Computed values

trigonal TaMoSSe3 in P3m1, no. 156 by LAK (remark: doubtful) -> DOS within ~0.4 eV of E_F 0.326 states/eV per atom
trigonal Pb2SSe in P3m1, no. 156, (11-20) facet, 5.0 Å thick film by PET-OMat-S (machine-learned potential) -> surface energy 0.15 J/m^2
trigonal MgZnSe2 in P3m1, no. 156 by HSE06@PBE -> computed smallest direct gap 2.643 eV
rhombohedral CsICl2 in R-3m, no. 166, (11-20) facet, 9.0 Å thick film by HSE06@PBE -> computed smallest direct gap 3.358 eV
rhombohedral InGaS3 in R3c, no. 161, (11-20) facet, 9.5 Å thick film by HSE06@PBE -> computed band-gap energy 2.01 eV; vs observed: bulk InGaS3 (P61): band gap 2.73 eV (imaging spectroscopic ellipsometry)
tetragonal InP in I-4m2, no. 119, point defect Sn_{In}, doped at 1 in 16, biaxially strained by +2% in the (001) plane by MACE-MPA-0+D3(BJ) (machine-learned potential) -> substitution energy E_sub 0.62 eV
Pb2SnTiO6 in I4/m, (100) surface, 11.4 Å film by LAK -> ionisation energy 6.21 eV
cubic Ru2FeSn in Fm-3m, no. 225, (110) facet, 6.5 Å thick film by DFT-PBEsol -> mean nearest-neighbour (NN) spacing 2.581 Å, slab thickness between the outermost nuclei 4.911 Å, closest atom–atom distance 2.538 Å
tetragonal TiCu in P4/mmm, no. 123, (110) facet, 7.4 Å thick film by DFT (LDA) -> mean nearest-neighbour (NN) spacing 2.557 Å, slab thickness between the outermost nuclei 5.675 Å, closest atom–atom distance 2.499 Å
monoclinic AgCu in C2/m, no. 12 by vdW-DF-C09 -> DOS within ~0.2 eV of E_F 0.290 states/eV per atom, avg. Fermi velocity v_F 10.16 10⁵ m/s
monoclinic BiAsN2F2 in C2/c, no. 15, 2D form, 2-layer-thick film by HSE06@PBE -> ionisation energy 6.69 eV
In, (001) film, about 11 Å thick, with Al for the outermost In by DFT-PBEsol -> mean nearest-neighbour (NN) spacing 3.126 Å, thickness between the outermost atoms 8.576 Å, shortest interatomic distance between a substituted site and the remainder of the film 3.072 Å
monoclinic IrCoGeSi in P21, no. 4, (001) facet, 14.1 Å thick film by DFT-PBEsol -> surface energy 2.25 J/m^2
monoclinic TaVH in Cm, no. 8 by PET-OMat-S (machine-learned potential) -> heat of formation -0.14 eV/atom
2H-WTe2 in P63/mmc, no. 194, 2D form, 4-layer-thick film by MS2 -> effective mass of electrons 0.43 m_0
trigonal HfTa2C3 in P-3m1, no. 164 by DFT-PBEsol -> cell volume per atom 11.4 Å³/atom
orthorhombic Ni2AlAs in Pmc21, no. 26 by DFT-PBE -> heat of formation -0.38 eV/atom
rhombohedral Mg4ZnO5 in R-3m, no. 166, point defect Ag_{Zn}, on 1 of 4 sublattice sites by DFT-r2SCAN -> substitution energy E_sub 4.08 eV
fcc Co, (111) facet, 12.0 Å thick film by DFT-PBE (remark: doubtful: it includes the strain energy of another functional's geometry) -> surface energy 2.07 J/m^2; vs observed: Co (Fm-3m): mean surface energy 2.282 J/m² (high temperature, near melting point)
orthorhombic TiPtNiAl3 in Amm2, no. 38, (010) facet, 3.9 Å thick film by DFT-PBEsol -> mean nearest-neighbour (NN) spacing 2.500 Å, slab thickness between the outermost nuclei 2.423 Å, closest atom–atom distance 2.420 Å
trigonal InAlN2 in P3m1, no. 156, (11-20) facet, 8.3 Å thick film by revPBE+D3(BJ) (remark: doubtful: it includes the strain energy of another functional's geometry) -> surface energy 1.75 J/m^2
β-Si3N4 in P63/m, (0001) surface, 7.3 Å film by DFT-PBE -> computed smallest direct gap 1.951 eV; vs observed: bulk Si3N4 (c (cubic), Fd-3m): band gap 4.8 eV
AlBN2 in Pmc21, (010) surface, 5.0 Å film by PW91 -> computed band-gap energy 1.88 eV
HfO2 in P42/nmc, Sn substituting for Hf, under +0.75% of biaxial strain in the (001) plane, 1 in 8 by DFT-HSE06 -> computed max. energy gap near E_F 5.487 eV, computed E_gap (HOMO-LUMO) 5.487 eV; vs observed: undoped HfO2 (monoclinic, P21/c): band gap 6.0 eV (approximate)
trigonal Rb2PdC2 in P-3m1, no. 164, (11-20) facet, 5.5 Å thick film by PET-OMat-S (machine-learned potential) -> surface energy 0.18 J/m^2
Mg3SeTe2 in Imm2, Al substituting for Mg (next to 1 Se and 3 Te), 1 in 15 by DFT-HSE06 -> computed max. energy gap near E_F 2.528 eV, computed E_gap (HOMO-LUMO) 0.000 eV, maximum site-projected spin moment 0.056 μ_B
pyrite-type SnO2, (001) facet, 5.2 Å thick film by rigid-ion Morse (force field) -> surface energy 2.15 J/m^2
AlScGaN3 in I4mm, (110) surface, 8.6 Å film by DFT-PBEsol -> electron affinity χ 2.60 eV
orthorhombic Fe2CoCu in Pmmm, no. 47, (110) facet, 8.3 Å thick film by DFT-PBEsol -> DOS within ~0.2 eV of E_F 1.056 states/eV per atom, spin polarization near the Fermi level -64.95 %, maximum site-projected spin moment 2.795 μ_B
trigonal InGa2Al3N6 in P3m1, no. 156, point defect V_{Ga}^{0} (site 1 of 2), 36-atom supercell, referenced to the pure elements by DFT-PBEsol -> formation enthalpy 7.65 eV
orthorhombic PdSi by rev-vdW-DF2 -> DOS within ~0.2 eV of E_F 0.286 states/eV per atom
monoclinic SnGe3Te4 in Cm, no. 8, (010) facet, 10.6 Å thick film by DFT-HSE06 -> electron affinity χ 4.10 eV